* Al3BAs3Sb (P3m1): DFT (PBEsol) ΔH_f -0.02 eV/atom
* Ti3N2 (R3m): PET-MAD-S 1.6 (machine-learned potential) lowest q = 0 optical phonon frequency ν_opt (minus sign if imaginary) 141.3 cm⁻¹
* HgCd3Se2Te2 (Amm2): r2SCAN meta-GGA lowest q = 0 optical phonon frequency ν_opt (minus sign if imaginary) 21.35 cm⁻¹, isotropic average of the lattice thermal conductivity tensor at room temperature 1.449 W m-1 K-1, orientation-averaged phonon thermal conductivity at room temperature for isotopically pure material 1.458 W m-1 K-1
* Pd3FeZn2 (P4/mmm): DFT (PBEsol) lowest q = 0 optical phonon frequency ν_opt (minus sign if imaginary) 87.57 cm⁻¹
* V3Ge2Sn (P3m1): DFT (PBEsol) (remark: doubtful) total magnetic moment per atom 0.30 μB per atom
* Ga2Al3O8 (C2/m): HSE06 hybrid DFT Debye temperature (elastic) 672.9 K
* ZrTaAu (P4/nmm): r2SCAN meta-GGA unit cell dimension a 3.485 Å, lattice parameter c 9.487 Å, theoretical density 13.52 g/cm3, ⟨d_NN⟩ 2.856 Å, mean bond length at the Au site for 14-fold coordination 3.106 Å
* barium hexafluorotitanate (BaTiF6) (R-3m), +2.4% uniaxial strain along [11-20], other dimensions held: GW (G0W0 from r²SCAN) computed lowest direct band-gap energy E_dir 8.696 eV
* Ga2AlP2Sb (Imm2): DFT (PBEsol) average electron effective mass 0.20 m_0
* Cu5Ge (R32), +1.6% biaxial strain in the (0001) plane: r²SCAN+D3(BJ)-ATM computed electronic band gap 0.00 eV
* K2NiF4-type barium orthoplumbate: HSE06 hybrid DFT computed electronic band gap 2.43 eV; vs expt.: band gap 1.7 eV (tetragonal, powder)
* Sc2O2S (P-3m1): WC cell volume per atom 13.3 Å^3/atom; vs expt.: Sc2O2S (P63/mmc): volume 13.43 Å³/atom (diffraction)
* tetragonal scheelite BiVO4 (I41/a), -1% uniaxial strain along [001]: RS-DDH computed electronic band gap 3.33 eV
* AgCoPd2As2 (P-4m2), on the lattice of RhCoPd2As2: r²SCAN+rVV10 computed electronic band gap 0.00 eV
* thionyl fluoride (SOF2) (P1): DFT-LDA cell volume per atom 13.8 Å^3/atom
* HfRuCuSi2 (I-4m2), +1.5% biaxial strain in the (001) plane: MACE-MPA-0 (machine-learned potential) cell volume per atom 15.0 Å^3/atom